First-principles data

When Hf2Nb2CN3 (P-3m1) is calculated with HSE06, the theoretical energy gap is 0.00 eV.

When NaAgS (P4/nmm) is calculated with PET-OMAD-S (machine-learned potential), the single-crystal elastic constant C44 is 19.19 GPa, the ν (Hill average) is 0.296, the speed of sound (longitudinal, polycrystalline) is 3.984 km s⁻¹, the polycrystalline transverse sound velocity is 2.145 km s⁻¹ and the Θ_D (elastic) is 266.4 K.

When BiAsSeTe2 (P2/m) is calculated with HSE06+D3(BJ), the directionally averaged hole effective mass (harmonic mean) is 0.091 m_e.

We ran PET-OMat-S (machine-learned potential) on Hf4Te3Se (C2) and found that its isotropic shear modulus μ (Hill approximation) is 56.97 GPa, its VRH Young's modulus is 146.4 GPa, its maximum phonon frequency at Γ (simulation cell) is 205.3 cm⁻¹, its enthalpy of mixing ΔH_mix from the I41md end members HfSe and HfTe is 31.88 meV atom⁻¹, its ν (Hill average) is 0.285 and its speed of sound (longitudinal, polycrystalline) is 4.195 km s⁻¹.

When TaHf2W3 (P4/mmm) is calculated with TPSS, the density of electronic states g(E) within roughly 0.2 eV on either side of the Fermi level is 1.282 states/eV per atom.

In experiments on Fe (Im-3m), the volume is 11.64 Å³/atom (10 K, diffraction). When omega-iron is calculated with PBEsol (remark: doubtful), the atomic volume is 10.3 A^3/atom.

We ran PBEsol on ZrHfPt (P4/nmm) and found that its formation energy per atom is -0.74 eV/atom.

We ran r2SCAN on RbMgRhH6 (F-43m) and found that its formation energy per atom is -0.20 eV/atom.

When Sn3Ge3Se2Te4 (Cm) (at 3 GPa) is calculated with r2SCAN+rVV10, the length of lattice vector a is 21.66 Å, the b-axis length is 4.174 Å, the cell length c is 7.384 Å, the ρ_calc is 6.540 g/cm³, the average nearest-neighbor distance is 2.836 Å and the shortest center-to-vertex distance in the Ge coordination polyhedron is 2.815 Å.

When Mg7In (Fm-3m) is calculated with LDA, the atomic volume is 21.7 A^3/atom.

As measured, Cu2ZnSiTe4 (I-42m) has a = 5.972, c = 11.797 Å (stannite, 300 K) and a density of 5.77 g/cm³ (stannite, 300 K, X-ray). We ran HSE06 on stannite Cu2ZnSiTe4 (I-42m) and found that its length of lattice vector a is 5.998 Å, its cell length c is 11.97 Å, its ρ_calc is 5.637 g/cm³, its average nearest-neighbor distance is 2.570 Å, its shortest center-to-vertex distance in the Si coordination polyhedron is 2.543 Å and its maximum first-shell Si–neighbour separation r_max is 2.543 Å.

When CaCu3B2 (P6/mmm) is calculated with PBEsol, the atomic volume is 11.7 A^3/atom.